How well do first-principles methods describe RbCeTe2 (R-3m)?

### Lattice constant c
| source | value | notes |
|---|---|---|
| expt. | 25.336 Å | single crystal, single-crystal X-ray diffraction |
| expt. | 25.401 Å | alpha-NaFeO2 type delafossite, 300 K, synchrotron x-ray and neutron powder co-refinement |
| GGA-PBEsol | 25.17 Å | calculated |

### Lattice constant a
| source | value | notes |
|---|---|---|
| expt. | 4.656 Å | powder, synchrotron X-ray and neutron co-refinement |
| expt. | 4.652 Å | single crystal, single-crystal X-ray diffraction |
| GGA-PBEsol | 4.601 Å | calculated |

### Volume
| source | value | notes |
|---|---|---|
| expt. | 39.57 Å³/atom | diffraction |
| PET-OMat-S (machine-learned potential) | 41.09 Å³/atom | calculated |
| GGA-PBE | 41.01 Å³/atom | calculated |
| r²SCAN | 40.71 Å³/atom | calculated |
| GGA-PBEsol | 38.44 Å³/atom | calculated |
| r²SCAN+rVV10 | 39.74 Å³/atom | calculated |